Computed values

Task: estimate the optPBE-vdW result for YAu₃ in Pmmn, no. 59.
Answer: mean atomic volume 20.5 Å^3/atom

Task: estimate the r2SCAN result for P2-NaCoO2 in P63/mmc.
Answer: mean atomic volume 9.3 Å^3/atom

Q: What does SevenNet-0 (machine-learned potential) give for TiMoPd in P4/nmm, no. 129?
A: The mean atomic volume is 15.6 Å^3/atom.

Q: What does r2SCAN+rVV10 give for Ti3FeIr2 in P4/mmm?
A: The mean atomic volume is 14.1 Å^3/atom.

Task: estimate the r2SCAN+D3(BJ) result for SnPt₂S₂Se₄ in C2/m, no. 12.
Answer: mean atomic volume 22.1 Å^3/atom

Q: What does r2SCAN+SOC give for Nb2VGe6 in C222?
A: The mean atomic volume is 15.6 Å^3/atom.

Task: estimate the r2SCAN+rVV10 result for Cu3SbTe4 in I-42m.
Answer: mean atomic volume 27.4 Å^3/atom

Q: What does HSE06 give for Mg₃Pb₄Se₇ in C2/m, no. 12?
A: The mean atomic volume is 25.8 Å^3/atom.

Q: What does MACE-MPA-0 (machine-learned potential) give for ordered Pt₃Al₀.₇₅Ga₀.₂₅ in P4̄2m, no. 111?
A: The mean atomic volume is 15.2 Å^3/atom.

Task: estimate the PBEsol result for BaMgBi₂ in P4/nmm, no. 129.
Answer: mean atomic volume 33.4 Å^3/atom

Q: What does PET-OMat-S (machine-learned potential) give for Nb₃MoIr₆Co₆ in Imm2, no. 44?
A: The mean atomic volume is 13.7 Å^3/atom.

Q: What does SevenNet-0 (machine-learned potential) give for A15 Nb₃Pt?
A: The mean atomic volume is 17.6 Å^3/atom.
Experimentally, it has a volume of 16.96 Å³/atom (diffraction).

Task: estimate the PET-OMat-S+D3(BJ) (machine-learned potential) result for Ag₂HgGeS₂Se₂ in P1, no. 1.
Answer: mean atomic volume 24.3 Å^3/atom

Task: estimate the PBEsol result for MgCo₄Ga₃ in R3̄m, no. 166.
Answer: mean atomic volume 11.7 Å^3/atom

Q: What does MACE-MPA-0+D3(BJ) (machine-learned potential) give for Sr₄Zn₃HgO₈ in R3̄m, no. 166?
A: The mean atomic volume is 19.4 Å^3/atom.

Task: estimate the r2SCAN result for Mg₂ZnSSe₂ in Cmc2₁, no. 36.
Answer: mean atomic volume 23.9 Å^3/atom